Calculated properties

| formula | space group | method | atomic volume [A^3/atom] | measured |
|---|---|---|---|---|
| C6H5FN2O4 | No. 7 | r²SCAN+rVV10 | 10.7 | volume = 10.93 Å³/atom (298 K, diffraction) |
| ScZrAg2 | No. 99 | DFT-r2SCAN | 20.0 | - |